DFT results

As measured, unstrained CdIn2Se4 (α, P-42m) has a smallest direct gap of 1.73 eV (absorption edge). rev-vdW-DF2 predicts that pseudocubic CdIn2Se4 (+0.5% biaxial strain parallel to (001)) has a computed smallest valence-to-conduction band gap at the same k-point of 0.798 eV.
LDA predicts that KScO2 (space group R-3m) (+3% uniaxial strain along [1-100]) has a wavenumber of the lowest-lying optical phonon at the Brillouin zone centre (negative if imaginary) of 134.2 cm^-1.
LDA predicts that AuIn (space group Cmmm, no. 65) (6 GPa) has a DOS near E_F (about ±0.2 eV) of 0.253 states/eV per atom.
When HFeO2 (goethite (α), Pnma) is measured, the formation enthalpy is -559.3 kJ/mol (298 K). LDA predicts that HFeO2 (space group C2/c, no. 15) (remark: doubtful: it includes the strain energy of another functional's geometry) has a formation energy per atom of -1.45 eV atom⁻¹.
PBEsol predicts that PtNi3Al4 (space group P4/mmm) (-1.5% uniaxial strain along [110]) has an a of 2.865 Å, a lattice constant c of 12.01 Å, a calculated density of 8.069 g/cc, a mean NN distance of 2.494 Å, a distance from aluminum to the closest atom in its first coordination shell of 2.471 Å and a longest Al bond length in the first coordination shell of 2.865 Å.
Measurements on PtBi2 (Pa-3) find a volume of 25.08 Å³/atom (diffraction). PET-MAD-S 1.6 (machine-learned potential) gives trigonal PtBi2 (space group P31m, no. 157) a volume per atom of 26.6 A^3/atom.
PBE gives Y4Ni9Ga5 (space group R-3m, no. 166) a magnetic moment of 0.00 μ_B/atom.
Measurements on unstrained Fe3Ga (Pm-3m) find a volume of 12.67 Å³/atom (diffraction). r2SCAN gives L12 Fe3Ga (space group Pm-3m) (+1.5% biaxial strain in the (001) plane) a volume per atom of 12.1 A^3/atom.
When AlP (sphalerite, F-43m) at ambient pressure is measured, the electronic permittivity is 7.5 (derived from refractive index measurements). PBE gives wurtzite AlP (space group P63mc, no. 186) (4 GPa) a mean high-frequency relative permittivity of 8.137.
PBE0 predicts that BaCaZr2O6 (space group Imm2) has a computed smallest valence-to-conduction band gap at the same k-point of 6.008 eV.
rVV10 predicts that SnGeSb4Te8 (space group R-3m, no. 166) has a formation energy per atom of -0.15 eV atom⁻¹.
PBE gives Pd3Zn3SnGe (space group Pm, no. 6) (remark: doubtful: it includes the strain energy of another functional's geometry) a formation energy per atom of -0.32 eV atom⁻¹.